Computed values

Task: estimate the PBEsol result for Ag2HfTe4Zn in I-4.
Answer: volume 31 Å³/atom

Q: What does PET-MAD-S 1.6 (machine-learned potential) give for AuBrNa2 in Fm-3m?
A: The volume is 24 Å³/atom.

Q: What does Stillinger-Weber (force field) give for S2SeZn3 in P3m1 (+1.5% (0001) biaxial strain)?
A: The volume is 21 Å³/atom.

Task: estimate the PBEsol result for GaTaV in Imma (+0.5% (100) biaxial strain).
Answer: volume 15 Å³/atom

Q: What does HSE06 give for ordered Mo0.5W0.5O3 in P-1?
A: The volume is 14 Å³/atom.

Q: What does PET-MAD-S 1.6 (machine-learned potential) give for LiMg3Pt4Sc4 in P-1?
A: The volume is 18 Å³/atom.

Q: What does r2SCAN give for C6CrTa2Ti2V in C2 (remark: doubtful)?
A: The volume is 10 Å³/atom.

Q: What does LDA give for ordered Cd0.25Hg0.75Te in Amm2?
A: The volume is 34 Å³/atom.

Task: estimate the MACE-MPA-0 (machine-learned potential) result for Co4LuYb in I-4m2.
Answer: volume 15 Å³/atom

Task: estimate the optPBE-vdW result for calcium metavanadate in C2/m.
Answer: volume 14 Å³/atom

Q: What does r2SCAN give for AlGaNP in P-4m2?
A: The volume is 15 Å³/atom.

Task: estimate the rMS-RPBEl result for AgAlTaTi in Pmmm.
Answer: volume 17 Å³/atom

Task: estimate the r2SCAN result for InGa3PSb2As in Pmm2.
Answer: volume 26 Å³/atom

Task: estimate the PBEsol result for sodium niobium oxide in R3m.
Answer: volume 12 Å³/atom
In the lab, NaNbO3 (Pbcm) shows a volume of 11.88 Å³/atom (diffraction).

Q: What does HSE06 give for As4O4Se3 in Amm2?
A: The volume is 17 Å³/atom.

Task: estimate the PBEsol result for Al2BiSb in I-42d.
Answer: volume 31 Å³/atom